formula  symmetry  theory  remark  ΔH_f [eV atom⁻¹]  expt.
SiTeO4  Cmmm  r2SCAN  doubtful: it includes the strain energy of another functional's geometry  -1.53  -
tetragonal Na4AgTl3  P-4m2, #115  PET-OMAD-S (machine-learned potential)  -  -0.09  -
tetragonal YSi2TaO8  I-4m2, #119  PBE  doubtful: it includes the strain energy of another functional's geometry  -2.88  -
rhombohedral YSc2In2N5  R-3m, #166  RPBE  doubtful: it includes the strain energy of another functional's geometry  -0.76  -
cubic BiP  F-43m, #216  MACE-MPA-0 (machine-learned potential)  -  0.30  -
monoclinic Sc4AlN5  C2/m, #12  PBE  doubtful: it includes the strain energy of another functional's geometry  -1.96  -
orthorhombic RhIr3O8  Cmmm, #65  PBE  -  -0.82  -
tetragonal ScP2S4Cl  P4/mmm, #123  PBEsol  -  -0.56  -
tetragonal Li2HgI4  P-42m, #111  PBEsol  -  -1.03  -
CaHfO2F2  R3m  WC  -  -3.77  -
hexagonal BN  P-6m2, #187  r2SCAN  doubtful: it includes the strain energy of another functional's geometry  -1.42  BN (hexagonal, P63/mmc): formation enthalpy -254.4 kJ/mol (298 K)
NbW2ReS8  P3m1  LDA  doubtful: it includes the strain energy of another functional's geometry  -0.94  -
rhombohedral KNbO3  -  revPBE  -  -2.39  KNbO3 (orthorhombic perovskite, Amm2): formation enthalpy -1336 kJ/mol (powder, 298 K, oxide melt solution calorimetry with thermochemical cycle)
tetragonal Mn2CoPd  P4/mmm, #123  TPSS  -  -0.11  -
trigonal Hf3V2Se8Te2  P3m1, #156  PBE  doubtful: it includes the strain energy of another functional's geometry  -0.93  -
ZrVSiN  R3m  WC  -  -1.03  -